DFT results

Q: What does r²SCAN with spin–orbit coupling give for C13H9NO2 (P21)?
A: The band gap E_g including spin-orbit coupling (r2SCAN) is 2.95 eV.

Q: What does r²SCAN with spin–orbit coupling give for C5H4BrClCuN (P21/c)?
A: The band gap E_g including spin-orbit coupling (r2SCAN) is 1.59 eV.

Q: What does r²SCAN with spin–orbit coupling give for tetragonal Ba4SnTe5 (I4, tetragonal)?
A: The band gap E_g including spin-orbit coupling (r2SCAN) is 1.82 eV.

Task: estimate the r²SCAN with spin–orbit coupling result for orthorhombic CdPd2(PO4)2 (Fddd, orthorhombic).
Answer: band gap E_g including spin-orbit coupling (r2SCAN) 0.91 eV

Task: estimate the r²SCAN with spin–orbit coupling result for cubic Cs2RbLuCl6 (Fm-3m, cubic).
Answer: band gap E_g including spin-orbit coupling (r2SCAN) 5.85 eV

Task: estimate the r²SCAN with spin–orbit coupling result for monoclinic PbCl4 (C2/c, monoclinic).
Answer: band gap E_g including spin-orbit coupling (r2SCAN) 2.03 eV

Task: estimate the r²SCAN with spin–orbit coupling result for orthorhombic C10H10AgBF4N4S (P2_12_12, orthorhombic).
Answer: band gap E_g including spin-orbit coupling (r2SCAN) 2.88 eV

Q: What does r²SCAN with spin–orbit coupling give for tetragonal GaPSe4 (P-42c, tetragonal)?
A: The band gap E_g including spin-orbit coupling (r2SCAN) is 1.70 eV.

Task: estimate the r²SCAN with spin–orbit coupling result for half-Heusler LuNiSb.
Answer: band gap E_g including spin-orbit coupling (r2SCAN) 0.29 eV

Task: estimate the r²SCAN with spin–orbit coupling result for monoclinic Cs3HIBr (P2_1/m, monoclinic).
Answer: band gap E_g including spin-orbit coupling (r2SCAN) 3.28 eV

Task: estimate the r²SCAN with spin–orbit coupling result for tetragonal Tl2InGaTe4 (I-42m, tetragonal).
Answer: band gap E_g including spin-orbit coupling (r2SCAN) 0.62 eV
Measurements on Tl2InGaTe4 (alloy, I4/mcm) find a band gap of 0.85 eV (thermal gap from resistivity and Hall carrier density).

Q: What does r²SCAN with spin–orbit coupling give for triclinic C11H11N3O (P-1, triclinic)?
A: The band gap E_g including spin-orbit coupling (r2SCAN) is 3.75 eV.